Computed values

At the r²SCAN level, SrCa3SiGe (space group Pm) shows a unit cell dimension a of 7.900 Å, a unit cell dimension b of 4.889 Å, a lattice constant c of 9.062 Å, a calculated density of 2.928 g/cm3 and a mean distance to the closest neighbouring atom of 3.059 Å.
At the HSE level, CuSc5Se6S2 (space group R3m, no. 160) (ε_biax = -0.5% in the (0001) plane) shows a unit cell dimension a of 7.708 Å, a lattice constant c of 19.14 Å, a calculated density of 4.180 g/cm3, a mean distance to the closest neighbouring atom of 2.505 Å, a shortest Sc–X distance (X in the first shell) of 2.459 Å and a d_max from Sc to its first coordination shell of 2.745 Å.
According to r²SCAN+rVV10, Ni2Se3 (space group R-3m, no. 166) (under an applied pressure of 4.5 GPa) has a unit cell dimension a of 3.516 Å, a lattice constant c of 45.81 Å, a calculated density of 7.199 g/cm3, a mean distance to the closest neighbouring atom of 2.328 Å and a mean Se-site bond distance (CN = 3) of 2.335 Å.
At the r²SCAN level, Sc2Sb (space group P4/nmm) shows a unit cell dimension a of 4.225 Å, a lattice constant c of 7.823 Å, a calculated density of 5.033 g/cm3 and a mean distance to the closest neighbouring atom of 2.958 Å. Measurements on it find a = 4.211, c = 7.814 Å (293 K, diffraction).